optB86b-vdW predicts that SnGe2O6 [C2] has a direction-averaged hole mass mh (harmonic mean) of 2.205 mₑ.

DFT (LDA) predicts that the neutral Te vacancy in MgSnSTe [R3m] (28-atom cell, from the pure elements) (remark: doubtful: the cell isn't fully relaxed) has an energy of formation of 1.69 eV.

DFT-PBEsol gives a film with its surfaces parallel to the (112̄0) planes of CuTi (about 8 Å thick, with W for the outermost Ti) a computed Eg of 0.00 eV.

DFT (LDA) predicts that Ni-site Fe (site 2 of 2) in Ni₃CoSi₈ [P4/mmm] (1 in 12) has a length of lattice vector a of 3.749 Å, a lattice constant c of 10.63 Å, an avg. dopant–NN distance (8 neighbors) of 2.272 Å and a ΔV/V (per-atom volumes) of -0.452 %.

DFT-PBEsol predicts that HfTa3Se7O [Pmm2] has an average distance d_avg from Se to the 3 nearest atoms of 2.589 Å.

DFT-PBEsol predicts that the neutral Cs vacancy in RbCs₂I₃ [I4/mmm] (30-atom cell) has an average outward movement of the atoms coordinating the defect site of 0.181 Å and a max. displacement of host atoms of 0.243 Å.

DFT-PBEsol predicts that the (110) surface of rock-salt SrTe [Fm-3m] (4.7 Å film) has an electron affinity χ of 2.34 eV. Experiment gives SrTe (Fm-3m) an electron affinity of 2.4 eV (temperature dependence of conductivity and thermionic emission).

MACE-MPA-0+D3(BJ) (machine-learned potential) gives Bi₂MnSe₂Te₂ [R3̄m] a lowest optical-branch frequency at the BZ center (negative for an imaginary mode) of 33.72 cm^-1.

DFT (r2SCAN) predicts that Fe₃Mn₃SbP₂ [P6̄] has a net spin moment of 1.52 μB per atom.

DFT-PBE predicts that the (110) surface of cubic aluminium arsenide (16.2 Å film) has an electron affinity χ of 4.29 eV. Experimentally, AlAs (F-43m) has an electron affinity of 3.5 eV (approximate value).

HSE06+D3(BJ) predicts that a neutral P vacancy (site 1 of 4) in Al5P4As [R3m] (30-atom cell) has a computed HOMO-LUMO gap of 0.000 eV and a largest atomic spin magnetic moment of 0.096 Bohr magnetons.

DFT-PBE gives the (111) surface of elemental iron (Fe) [Fm3̄m] (9.8 Å film) (remark: doubtful: it includes the strain energy of another functional's geometry) an E_surf of 2.71 J m⁻². Experiment gives Fe (phase not stated) a mean surface energy of 2.1 J/m² (generally measured just below melting point).